Simulation summary

Crystal	Space group	Functional	Remark	Result	experimental value
GdB4	P4/mbm, No. 127	r2SCAN	-	density ρ 6.47 g cm⁻³; atomization energy per atom 6.40 eV per atom; density of states at the Fermi level 0.10 per eV per atom	density 6.48 g/cm³
AgRuF7	C2, No. 5	r2SCAN	-	volume 17.1 Å3/atom	AgRuF7 (P21/c): volume 14.41 Å³/atom (diffraction)
V2O3	Pbcn	r²SCAN+U	-	density ρ 5.06 g cm⁻³; energy relative to competing phases 45 meV atom⁻¹	V2O3 (R-3c): density 4.87 g/cm³ (293 K)
VO2Cl	Ima2, No. 46	r²SCAN+U	-	formation energy -1.88 eV per atom	VO2Cl (phase not stated): formation enthalpy -183 kcal/mol (298 K)
LiBOF2	C2221, No. 20	rev-vdW-DF2	-	calculated minimum direct band gap 7.51 eV	-
Be2GeB2O7	Imm2, No. 44	a learned potential, on a structure that the potential relaxed and DFT didn't	-	V_MLIP (MLIP-relaxed geometry, not DFT-relaxed) 7.98 Å3/atom; ΔE_f with both energy and relaxation from an ML potential instead of DFT -2.606 eV per atom; energy relative to competing phases from a machine-learning potential, on a geometry optimized with the potential but not with DFT 75 meV atom⁻¹	-
NiRuOF6	Cm	r²SCAN+U	-	calculated minimum direct band gap 0.80 eV	-
LiBPO4F	Cc	an optimally tuned hybrid (PBE-based)	-	calculated smallest vertical gap minus fundamental gap at the optimally tuned hybrid level 0.15 eV; tuned short-range exact-exchange admixture 40.3 %; Wannier spread Ω of the orbital used for tuning 1.05 Å²	-
EuIrGe	I41md, No. 109	r2SCAN	-	density ρ 10.53 g cm⁻³; energy relative to competing phases 20 meV atom⁻¹; atomization energy per atom 5.12 eV per atom; density of states at the Fermi level 1.07 per eV per atom	-
LiSbO3	R-3, No. 148	an optimally tuned hybrid (PBE-based)	-	tuned short-range exact-exchange admixture 26.9 %; Wannier spread Ω of the orbital used for tuning 0.91 Å²	-
K2TlScF6	F-43m, No. 216	r²SCAN0	-	calculated energy band gap 7.96 eV	-
CsNaCdTe2	Cccm, No. 66	r²SCANh	-	magnetic moment 0.00 Bohr magnetons per atom	-
Li4CoO4	Cmcm, No. 63	r²SCAN+U	-	formation energy -1.75 eV per atom	-
Rb2ReN3	Cmcm, No. 63	PBE	-	volume 23.1 Å3/atom	-
YNb4C5	R-3m, No. 166	r2SCAN	-	bulk modulus 267 GPa	-
Cs3MnF6	I4/mmm, No. 139	r²SCAN+U	the magnetic order is undecided	largest atomic magnetic moment 3.30 μB; μ_0M_s 0.22 T; min(E_non-FM) − E_FM 0.0 meV per magnetic atom	-
Cl2·2H2O	P21/c, No. 14	r²SCAN+D4	-	volume 12.4 Å3/atom	-
Cu6GaGe	Pmm2, No. 25	r2SCAN	-	volume 12.3 Å3/atom	-
LiYF4	P3, No. 143	r²SCAN0	-	formation energy -4.10 eV per atom	-
Gd3Au4Ge4	Immm	r2SCAN	-	formation energy -0.71 eV per atom	-
TaSeS	P63mc, No. 186	rev-vdW-DF2	-	volume 20.9 Å3/atom	-
HfTi2O6	P312, No. 149	r²SCANh	-	formation energy -3.35 eV per atom	-
PtZn	Pm-3m, No. 221	PBE	-	formation energy -0.51 eV per atom	-
Li2SrPb	Fm-3m	r2SCAN	-	bulk modulus 30 GPa	-